Calculated properties

tetragonal Ag3In2Sn (P4/mmm) by DFT (r2SCAN) → V/N 21 Å^3/atom
hexagonal ZrSiC2 (P6_3mc) by MACE-MPA-0 (machine-learned potential) (remark: without LO-TO splitting) → highest Γ-point phonon frequency 659 1/cm
hexagonal Mo3InTe3 (P6_3/m) by PET-OMAD-S (machine-learned potential) → modulus of rigidity (Hill average) 23.04 GPa, Young's modulus (Voigt–Reuss–Hill average) 57.32 GPa, elastic modulus C11 46.19 GPa, elastic modulus C12 20.06 GPa, elastic modulus C13 18.79 GPa, elastic modulus C33 176.8 GPa
Ti2CrSi6 (C222) by MACE-MPA-0 (machine-learned potential) → V/N 13 Å^3/atom
tetragonal ThRu2Pb2 (I4/mmm) by PET-OMat-S (machine-learned potential) → ΔHf 0.2 eV/atom
GaTaC2 (P3m1) by PET-OMAD-S (machine-learned potential) → elastic modulus C44 36.02 GPa, νH 0.357, polycrystalline longitudinal sound velocity 5.162 km/s, S-wave velocity of the polycrystalline material 2.437 km/s, θD from the mean sound velocity 343.9 K
orthorhombic CoPt2Ni (Pmmm), +1.5% biaxial strain parallel to (100) by PET-OMat-S (machine-learned potential) → V/N 14 Å^3/atom
monoclinic AlB6N4P3 (Cm) by PET-MAD-S 1.6 (machine-learned potential) (remark: doubtful: it relaxed to a cell whose proportions differ from the given one's by over 8%) → lowest optical phonon frequency at Γ (imaginary shown as negative) 112.6 1/cm
monoclinic FeCo2NiB4 (Pm), -1% uniaxial deformation along [010] by DFT-PBEsol → E(ε) − E(0) 1.004 meV/atom, axial stress under uniaxial loading (tensile positive) -3.236 GPa
orthorhombic ordered Hf0.75Ti0.25N (Cmmm), +2% biaxial strain parallel to (100) by DFT (r2SCAN) → V/N 11 Å^3/atom
W by RPBE → V/N 16 Å^3/atom; vs measured: volume 15.85 Å³/atom (diffraction)
trigonal Ta4WS8 (P-3m1) by PBE+D3(BJ) → V/N 17 Å^3/atom
Mg2AuIn (Pmm2), +1% biaxial strain in the (010) plane by DFT-PBE → N(E) within ~0.2 eV of EF 0.336 states/eV per atom, avg. Fermi velocity vF 9.949 10⁵ m/s, average in-plane stress (σxx + σyy)/2 (tensile > 0) 0.697 GPa
cubic Ba2YTaO6 (Fm-3m) by HSE06@PBE → theoretical smallest direct gap 5.237 eV; vs measured: band gap 4.6 eV (powder, diffuse reflectance)
CoPt3Ni2Si3 (I-4m2) by DFT-PBEsol → ΔHf -0.2 eV/atom
fluorite-type SnO2 (Fm-3m) by rigid-ion Morse (force field) → energy relative to the P63/mmc phase -213.8 meV/atom
orthorhombic ordered Ge0.5Si0.5O2 (Cmmm) by DFT (r2SCAN) (remark: without LO-TO splitting) → highest Γ-point phonon frequency 906 1/cm
Ge2Ga2Te5 (R3m) by rev-vdW-DF2 (remark: doubtful) → N(E) within ~0.2 eV of EF 0.297 states/eV per atom
monoclinic SnSi2Ge3 (Cm), Cm ordering by DFT-PBEsol → V/N 24 Å^3/atom
rhombohedral Ti2Mo4Co7 (R3m) by MACE-MPA-0 (machine-learned potential) → V/N 13 Å^3/atom
tetragonal TaVC2 (P4/mmm) by MACE-MPA-0 (machine-learned potential) → ΔHf -0.5 eV/atom
rhombohedral BaLaFe2O6 (R32) by DFT-PBEsol → magnetization M 0.7 Bohr magnetons per atom
Cd3ZnSe2Te2 (Cm), -3% uniaxial strain along [001], other dimensions held by DFT-PBE → harmonic average of the effective mass of holes over crystal directions 0.210 m_e, E(ε) − E(0) 6.570 meV/atom, axial stress under uniaxial loading (tensile positive) -2.082 GPa
tetragonal SmCr4Ge2 (I4/mcm) by DFT-PBE → ΔHf -0.1 eV/atom